Experiment gives Fe3Pd (Pm-3m) a = 3.818 Å (diffraction). According to PBE, L12 Fe3Pd has a unit cell dimension a of 3.737 Å, a ρ of 8.716 g/cc, a mean nearest-neighbor separation of 2.643 Å and a smallest interatomic separation of 2.643 Å. According to r²SCAN, YLuO3 (yttrium lutetium oxide) in R32, #155 has a unit cell dimension a of 5.719 Å, a lattice parameter c of 14.97 Å, a ρ of 7.328 g/cc, a mean nearest-neighbor separation of 2.212 Å and an average distance d_avg from O to the 4 nearest atoms of 2.271 Å. According to r2SCAN+D3(BJ), the Nb_W defect (next to 6 Te) in WSeTe in P-6m2, #187 (1 out of 8) has a unit cell dimension a of 3.421 Å, a lattice parameter c of 13.69 Å, a mean dopant–neighbour distance over the 6 closest atoms of 2.760 Å and a relative change in volume per atom of 1.186 %. Experimentally, Ag3Sn (Pmmn) has a = 2.99, c = 4.81 Å (on the paper's own axes). At the PBEsol level, ε-Ag3Sn in Pmmn, #59 shows a unit cell dimension a of 4.787 Å, a unit-cell edge length b of 5.924 Å and a lattice parameter c of 5.123 Å. At the PBEsol level, GaAlAs2 (gallium aluminum arsenide) in Pmc21, #26 shows a unit cell dimension a of 4.016 Å, a unit-cell edge length b of 6.938 Å, a lattice parameter c of 6.600 Å, a ρ of 4.452 g/cc, a mean nearest-neighbor separation of 2.457 Å and a smallest interatomic separation of 2.455 Å. At the PBEsol level, PtNiSi2 (platinum nickel silicide) in Pmc21, #26 shows a unit cell dimension a of 3.451 Å, a unit-cell edge length b of 5.777 Å, a lattice parameter c of 5.348 Å, a ρ of 9.655 g/cc, a mean nearest-neighbor separation of 2.318 Å and a smallest interatomic separation of 2.295 Å. At the PBEsol level, NbMoN2 (niobium molybdenum nitride) in P-3m1, #164 shows a unit cell dimension a of 2.932 Å and a lattice parameter c of 10.90 Å. According to r2SCAN+D3(BJ), HfPt3Se4Te4 in P3, #143 has a unit cell dimension a of 7.687 Å.